Calculated properties

compound; symmetry; system; experiment; theory; remark; result
ordered Ge0.5Si0.5O2; C222_1, no. 20; (110) surface, 5.0-Å-thick slab; -; PBE0@PBE; -; calculated lowest direct bandgap 7.225 eV
ordered Sc0.5Al0.5N; P3m1, no. 156; -; -; HSE03; -; "calculated max. energy gap near EF 3.854 eV; calculated electronic gap between occupied and empty levels 3.854 eV"
ordered W0.5Mo0.5Se2; P-6m2, no. 187; neutral Se vacancy (V_Se) (next to 3 W), supercell size: 24 atoms; W0.5Mo0.5Se2 (monolayer, P63/mmc): optical gap = 1.57 eV (monolayer, 300 K, photoluminescence); HSE06@PBE; -; "calculated max. energy gap near EF 1.076 eV; calculated electronic gap between occupied and empty levels 1.076 eV"
GeSb2Se4; R3m; -; -; rev-vdW-DF2; -; "cell length a 4.023 Å; lattice parameter c 39.01 Å; crystal density 5.757 g/cm3; average nearest-neighbour interatomic distance 2.792 Å; mean spacing of neighbouring layers 13.01 Å"
LaNbO4; I41/a; (001) surface, 5.7 Å film; -; vdW-DF2; -; surface energy 0.85 J m-2
sphalerite zinc telluride; -; (110) surface, 17.5-Å-thick slab; ZnTe (F-43m): electron affinity = 3.5 eV (300 K); PBEsol; -; electron affinity (EA) 3.85 eV
intermetallic TaMoCo6; P-6m2, no. 187; Ni replacing Co (Ni_Co) (site 2 of 2), substitution level 1/18; -; PBEsol; -; "cell length a 5.067 Å; lattice parameter c 4.067 Å; average distance from the dopant site to its 12 nearest neighbors 2.521 Å; atomic volume change ΔΩ/Ω0 0.182 %"
titanium tin oxide (TiSnO4); Cmmm, no. 65; -; -; MACE-MPA-0 (machine-learned potential); -; cell volume per atom 11.6 Å³/atom
lonsdaleite germanium; -; (10-10) surface, 3.5 Å thick hydrogen-passivated film; -; HSE06; -; calculated band gap 2.17 eV
ordered GeSe0.5Te0.5; P2_1/m, no. 11; sheet, N = 2 layers; -; rev-vdW-DF2; -; "average nearest-neighbour interatomic distance 2.681 Å; geometric thickness (center to center of the outermost atoms) 20.57 Å"
cubic Laves phase yttrium dialuminide; -; neutral O in an interstitial position (O_i), supercell size: 48 atoms; -; r2SCAN; doubtful: the average over energy may be far from the value at the Fermi level itself, and can even change the other way; electronic DOS in a window of about ±0.4 eV centered on the Fermi energy 0.431 states/eV per atom
strontium palladium phosphide (SrPd2P2); I4/mmm, no. 139; (100) surface, 8.4-Å-thick slab; -; LDA; doubtful: it includes the strain energy of another functional's geometry; surface energy 1.10 J m-2